Simulation summary

Formula  Symmetry  Case  experiment  Theory  Remark  Result
rhombohedral C7Si6Sn  R3m, no. 160  -  -  LDA  -  mean electron effective mass 0.43 m_e
trigonal ordered Cd0.5Zn0.5S0.5Se0.5  P3m1, no. 156  +0.5% (0001) biaxial strain  -  PET-OMat-S (machine-learned potential)  -  energy relative to the unstrained cell 0.368 meV/atom; mean in-plane stress, positive in tension 0.471 GPa
orthorhombic AlAsBN  Pmc21, no. 26  -  -  MACE-MPA-0 (machine-learned potential)  -  lowest optical phonon at the zone centre (negative if imaginary) 105.2 cm⁻¹
tetragonal AuGaTe2  P4/mmm, no. 123  P4/mmm atomic arrangement with 50% mixed pairs  -  GGA-PBE  -  volume 24.9 Å³/atom
monoclinic GaN4Sc2Y  Cm, no. 8  P = 12 GPa  -  GGA-PBE  -  mean electron effective mass 0.29 m_e
trigonal C2Fe2Na2O7  P-31c, no. 163  -  -  PBE+U  -  formation energy -1.67 eV/atom
β-quartz O2Si  -  -  a = 5.02, c = 5.48 Å (β-quartz), density 2.53 g/cm³ (β-quartz, high-temperature form)  GGA-PBEsol  -  lattice constant a 5.072 Å; lattice constant c 5.552 Å; density 2.420 g/cm³; mean distance to the nearest neighbour 1.613 Å; shortest distance from Si to its first shell of neighbours 1.613 Å; longest distance from Si to its first shell of neighbours 1.613 Å
tetragonal GeS4Sb2  I-4m2, no. 119  -  -  rVV10  -  volume 24.2 Å³/atom
monoclinic O4Os  C2/c, no. 15  -  O4Os (C2): volume 16.43 Å³/atom (diffraction)  r2SCAN+rVV10  -  volume 14.7 Å³/atom
Ni6Li6Zn2SnGe  Fmm2  on the lattice of Pt6Li6Zn2SnGe  -  LDA  -  density of states within about 0.4 eV of the Fermi level 0.631 states/eV per atom
Ba2FeTaO6  P4/mmm  -  -  LDA+U  -  net magnetic moment 0.49 μB/atom
cubic AlN  F-43m, no. 216  +2% (111) biaxial strain  unstrained AlN (zinc blende, F-43m): band gap 5.34 eV (indirect)  GW (G₀W₀@PBE)  -  computed band gap 4.52 eV
trigonal Cu2FeSSe2  P3m1, no. 156  -1% uniaxial deformation along [11-20]  -  PET-OMat-S (machine-learned potential)  -  volume 18.5 Å³/atom
Cd2SbI  -  sheet  -  HSE  -  computed band gap 0.74 eV
MgZnO2  R-3m  on the lattice of MgMnO2  MgZnO2 (alloy, P63mc): band gap 4.5 eV (film)  WC  -  computed band gap 2.01 eV
monoclinic ordered Hf0.5Zr0.5O2  P21/m, no. 11  +6.75% [100]/[010] shear strain  -  GGA-PBE  doubtful  hole mass (harmonic mean over directions) 1.290 m_e